PET-OMAD-S (machine-learned potential) predicts that Al3In2IrSc3 [P-62m] has a lowest optical phonon frequency at Γ (imaginary shown as negative) of 100.5 1/cm.
r2SCAN meta-GGA gives NiIn5 [P4/mmm] a formation energy of 0.0 eV/atom.
AM05 gives YNbO4 [P21/c] a calculated energy band gap of 2.1 eV. As measured, YNbO4 (C2/c) has a band gap of 4.4 eV (transmittance).
DFT-LDA gives antifluorite lithium oxide (+1.6% strain applied along the [110] axis) a calculated minimum direct energy gap of 5.748 eV.
PET-MAD-S 1.6 (machine-learned potential) gives Sr2AuP [Fm-3m] a polycrystalline longitudinal sound velocity of 3.659 km/s, a transverse sound velocity v_t of the polycrystalline aggregate of 2.113 km/s and a Θ_D (elastic) of 234.6 K.
HSE06 hybrid DFT gives PbCs2F6 [P-3m1] a calculated minimum direct energy gap of 5.886 eV.
GGA-PBEsol gives Co3FeCr2Ta6 [Immm] a polycrystalline longitudinal sound velocity of 4.944 km/s, a transverse sound velocity v_t of the polycrystalline aggregate of 2.381 km/s and a Θ_D (elastic) of 330.2 K.
DFT-LDA gives Ru3W2Ta4 [P-3m1] a DOS near E_F (about ±0.2 eV) of 0.932 states/eV per atom.
rev-vdW-DF2 predicts that RhLuF6 [R-3] (remark: doubtful) has a m_h* (harmonic average over directions) of 4.156 m₀.
GGA-PBEsol predicts that AuAg3O2 [R-3m] has an elastic modulus C11 of 105.6 GPa, an elastic modulus C12 of 109.2 GPa, an elastic modulus C13 of 72.92 GPa, an elastic modulus C33 of 74.50 GPa and an elastic modulus C44 of 3.33 GPa.
SevenNet-l3i5 (machine-learned potential) gives Al2Ba2O5 [C2/m] a compression modulus of 100 GPa.
r2SCAN meta-GGA gives PtCu2Ag [P-6m2] (remark: without LO-TO splitting) a highest-frequency Γ mode without LO–TO splitting of 218 1/cm.